| Formula | Space group | Case | Method | Remark | Result | measured |
|---|---|---|---|---|---|---|
| ZnWO4 | P2/c | neutral O vacancy (2-fold site), 24-atom cell | PBEsol | doubtful | computed largest gap near E$_F$ 2.120 eV | - |
| hexagonal cesium cadmium tribromide | - | - | PBEsol | - | volume per atom 33.7 Å³/atom | CsCdBr3 (P63mc): volume 34.87 Å³/atom (293 K, diffraction) |
| PtSeTe(11$\bar{2}$0) | P3m1 | 7.9 Å film | PBEsol | - | electron work function 5.05 eV | - |
| Ca$_2$Cd$_6$SiGe | P4mm | $\mathrm{In_{Cd}}$ (next to 6 Cd, 1 Ge and 1 Si), 8.33% In | PBEsol | - | unit-cell parameter a 6.163 Å; length of lattice vector c 6.014 Å; mean dopant–neighbour distance over the 8 closest atoms 2.965 Å; change in average atomic volume 0.427 % | - |
| Ni (nickel) | Fm$\bar{3}$m | - | PBE | - | magnetization M 0.64 μ_B/atom | saturation moment per atom 0.605 μB (absolute saturation) |
| InBSb2 | P-4m2 | - | PBE | - | D(E) averaged from about 0.4 eV below to about 0.4 eV above E$_F$ 0.194 states/eV per atom | - |
| InGa$_3$As$_4$ (indium gallium arsenide) | Cm | $\mathrm{Sn_{As}}$ (site 1 of 8), 1 in 24 | r2SCAN | doubtful: it includes the strain energy of another functional's geometry | energy of substitution 1.72 eV | - |
| breithauptite (nickel monoantimonide) | P6$_3$/mmc | (10$\bar{1}$0) slab, 10.3 Å film | r2SCAN | doubtful: it includes the strain energy of another functional's geometry | surface energy per unit area 0.89 J m-2 | - |
| CaFeCoP$_2$ (calcium iron cobalt phosphide) | I$\bar{4}$m2 | (100) slab, 3.8 Å film | PBE+D2 | doubtful | D(E) averaged from about 0.2 eV below to about 0.2 eV above E$_F$ 0.948 states/eV per atom | - |
| SnGe (tin germanide) | Fmmm | - | SevenNet-0 (machine-learned potential) | - | ΔH$_f$ 0.13 eV per atom | - |
| SnO | - | In substituting for Sn in a sheet, 12.5% In | PBE | doubtful: the average over energy may be far from the value at the Fermi level itself, and can even change the other way | D(E) averaged from about 0.4 eV below to about 0.4 eV above E$_F$ 0.184 states/eV per atom | - |
| PbSn$_4$Se$_5$ (lead tin selenide) | I4/mmm | (100) slab, 8.5 Å film | PET-OMAD-S (machine-learned potential) | - | surface energy per unit area 0.30 J m-2 | - |
| Zr$_2$GeSiO$_8$ | P$\bar{4}$m2 | - | HSE06@PBE | - | computed largest gap near E$_F$ 6.356 eV; computed occupied-unoccupied gap 6.356 eV | - |
| B$_2$S$_2$Te | I4$_1$md | $\mathrm{As_{S}}$, 1 in 12 | PBE | doubtful | net μ$_{spin}$ per cell 0.334 μB; highest spin moment of any atom 0.042 μB | - |
| Mg$_5$CdO$_6$ (magnesium cadmium oxide) | C2/m | (100) slab, 4.6 Å film | PBE | - | electron affinity (EA) 3.78 eV | - |
| cubic disilver oxide(111) | Pn$\bar{3}$m | 8.2 Å film | PBE+D3(BJ) | - | computed bandgap energy 0.58 eV | bulk Ag2O (Pn-3m): band gap 1.4 eV |